DFT results

orthorhombic Au1 Sr2 Zn3 (space group Fmmm), neutral Sr vacancy (next to 4 Au and 8 Zn), 36-atom cell, from the pure elements
functional: r2SCAN
formation energy: 2.90 eV

YCuPb, (10-10) film, about 8 Å thick
functional: HSE06
calculated E_gap: 0.00 eV

orthorhombic Al6 Rh5 Ru1 (space group Immm), (001)-oriented surface, 18.9 Å film
functional: LDA
remark: doubtful: it includes the strain energy of another functional's geometry
surface energy: 2.40 J/m^2

ZrNbCAs (space group P-3m1), (11-20) surface, 6.7 Å film
functional: HSE12s
remark: doubtful: it includes the strain energy of another functional's geometry
surface energy: 2.40 J/m^2

Zr2Ta2MoC5 (space group Cm), B substituting for C (next to 6 Ta), 1 in 15
functional: r²SCAN+SOC
remark: doubtful: it includes the strain energy of another functional's geometry
energy of substitution: 0.02 eV

cubic Au3 Cu1 (space group Pm-3m), Au-site Be, 1 in 24
functional: PBEsol
energy of substitution: 0.16 eV

tetragonal Al1 C1 Nb1 (space group P4/nmm)
functional: PET-OMAD-S (machine-learned potential)
remark: doubtful: the cell is unstable against strain in DFT
G_Hill: 82.07 GPa
VRH Young's modulus: 209.3 GPa
C11: 312.6 GPa
C12: 164.3 GPa
C13: 97.38 GPa
C33: 163.9 GPa

tetragonal Hg7 S1 Te6 (space group I-4m2), neutral Hg antisite on the Te site (site 3 of 3), 28-atom cell
functional: LDA
calculated E_gap (HOMO-LUMO): 0.000 eV

trigonal Hf1 S1 Te1 (space group P3m1), 2D sheet, 2 layers
functional: optB86b-vdW
calculated E_gap: 0.00 eV

cubic Ag1 Au3 Sb4 Sn4 (space group P-43m)
functional: LDA
remark: doubtful: it includes the strain energy of another functional's geometry
mixing energy relative to AgSnSb and AuSnSb in the F-43m structure: 0.811 meV atom⁻¹

triclinic lithium metatantalate (LiTaO3) (space group P-1), O-site S (site 2 of 3), 1 in 18
functional: TASK
calculated maximum bandgap in the neighbourhood of the Fermi energy: 4.464 eV
calculated E_gap (HOMO-LUMO): 4.464 eV
experiment: undoped LiTaO3 (R3c): optical gap = 4.64 eV (single crystal, optical absorption)

ScNiCuSn (space group F-43m)
functional: r2SCAN
optical reflectance for 589 nm light: 50.86 %
extinction coefficient at 589 nm: 2.899
193 nm refractive index: 1.570
extinction coefficient at 193 nm: 2.409

cubic Al1 Mn1 Ni1 Ru1 (space group F-43m), neutral Ni antisite on the Mn site, 32-atom cell
functional: r2SCAN
average displacement of first-nearest-neighbor atoms away from the defect site: -0.028 Å
maximum displacement of a host atom from its unrelaxed position: 0.044 Å

cubic Co2 Si1 Zn1 (space group Fm-3m), (110)-oriented surface, 5.9 Å film
functional: vdW-DF3-opt2
E_vac − E_F: 5.17 eV

TiVO4 (space group Pca21)
functional: HISS
remark: doubtful: the cells may differ in a second way, such as a distortion that only some of them made, so their differences needn't come from the stated change
calculated maximum bandgap in the neighbourhood of the Fermi energy: 3.684 eV
calculated E_gap (HOMO-LUMO): 3.684 eV

monoclinic Ca1 Hg3 Mg2 O6 (space group C2/m)
functional: revPBE0
transverse sound velocity v_t of the polycrystalline aggregate: 1.944 km s⁻¹
Debye characteristic temperature from elastic data: 263.9 K